Calculated properties

Compound & Symmetry & System & experiment & Method & Remark & Result \\
\hline
In2GaAs3 & I-4m2 & (100) surface, 8.4 Å film & - & HSE03 & - & ionization potential 5.15 eV \\
orthorhombic TlF & Pbcm & - & volume 21.68 Å³/atom (diffraction) & rev-vdW-DF2 & - & volume 21.5 Å³ per atom \\
GaAlIn2Te4 & P3m1 & - & - & PET-OMat-S+D3(BJ) (machine-learned potential) & - & shear modulus (Hill average) 15.04 GPa; Young's modulus (Hill average) 37.99 GPa; highest zone-centre vibration of the computed cell 372.2 cm⁻¹; energy of mixing from InGaTe2 and InAlTe2 in the P-6m2 structure -5.134 meV/atom; Poisson's ratio (Hill average) 0.263 \\
Sr2N & R-3m & - & - & DFT (PBE) & - & density of states within about 0.2 eV of the Fermi level 0.321 states/eV per atom; mean Fermi velocity 4.655 10⁵ m/s \\
Ti & Fm-3m & - & - & DFT (PBEsol) & - & density of states within about 0.2 eV of the Fermi level 1.647 states/eV per atom; mean Fermi velocity 3.559 10⁵ m/s \\
Ta3N5 (001) & Cmcm & film thickness 5.2 Å & - & DFT (r2SCAN) & doubtful: it includes the strain energy of another functional's geometry & surface energy 2.06 J/m² \\
CuNi (11-20) & P-6m2 & film thickness 7.4 Å & - & DFT (PBE) & - & work function 4.47 eV \\
Au4AsP5 & Cm & - & - & DFT (PBEsol) & - & formation energy -0.11 eV per atom \\
Mo2Ta & Fmmm & - & - & DFT (PBEsol) & - & formation energy -0.09 eV per atom \\
Al4PSbAs2 & Cm & - & - & PET-MAD-S 1.6 (machine-learned potential) & - & bulk modulus 65 GPa \\
Bi4Ag4Se7S & R3m & neutral selenium-on-bismuth antisite (next to 1 S and 5 Se), 32 atoms/cell & - & DFT (PBEsol) & - & calculated gap between filled and empty levels 0.000 eV \\
RbLaO2 & R-3m & (11-20) surface, 5.6 Å film & - & AM05 & - & calculated band gap 1.97 eV \\
LiInAsCl & R3m & (11-20) surface, 8.4 Å film & - & DFT (PBEsol) & - & electron affinity 3.63 eV \\
TaNbW2S8 & P1 & Bi substituting for W (site 2 of 2), 1 in 4 & - & PET-MAD-S 1.6 (machine-learned potential) & doubtful: it includes the strain energy of another functional's geometry & substitution energy 4.57 eV \\
V2CaO6 (010) & C2/m & film thickness 7.3 Å & - & DFT (PBE) & - & mean distance to the nearest neighbour 1.764 Å; distance between the film's outermost nuclei 6.060 Å; shortest distance between two atoms 1.645 Å \\
Co2NiSi6 & I4/mmm & (100) surface, 5.6 Å film & - & DFT (PBEsol) & - & work function 4.95 eV \\
HfSn2Te4SSe & - & sheet & - & DFT (PBEsol) & - & formation energy -0.43 eV per atom \\
PtTe (10-11) & R-3m & film thickness 6.8 Å & - & DFT (PBEsol) & - & surface energy 0.67 J/m² \\
Ga4PtRhLi2 & R-3m & gallium-site tin (14-fold site), biaxially strained by +2% in the (0001) plane ({111} in cubic notation), substituted fraction 1/16 & - & DFT (r2SCAN) & - & density of states within about 0.4 eV of the Fermi level 0.303 states/eV per atom \\
Zn6SSe3Te2 & P3m1 & neutral tellurium vacancy (site 2 of 2), vs. pure elements, 36 atoms/cell & - & DFT (PBE) & - & formation energy 2.47 eV \\
Sn2GeSiO8 & I-4 & oxygen-site chlorine (next to 1 Ge), x_Cl = 12.5% & - & DFT (PBE) & - & calculated widest gap near the Fermi level 1.124 eV; calculated gap between filled and empty levels 0.000 eV \\
hcp Sc (10-11) & P63/mmc & film thickness 5.0 Å & - & DFT (r2SCAN) & - & surface energy 1.24 J/m² \\
Re3Co & P63/mmc & - & - & r²SCAN+rVV10 & - & volume 13.4 Å³ per atom \\
CoPtO2 delafossite & - & cobalt-site iron, site fraction 1/7 & - & DFT (PBEsol) & - & substitution energy -0.01 eV \\